DFT results

Q: What does HSE06+D3 give for LiZnPO4 (Cc)?
A: The unit-cell edge length a is 17.140 angstrom, the lattice parameter b is 9.652 angstrom, the lattice parameter c is 16.914 angstrom and the interaxial angle β is 111.23 deg.

Task: estimate the r2SCAN result for RbBa2P5O15 (Pc).
Answer: atomic volume 15 Å³ per atom
Measurements on RbBa2P5O15 (Pc) find a volume of 14.94 Å³/atom (173 K, diffraction).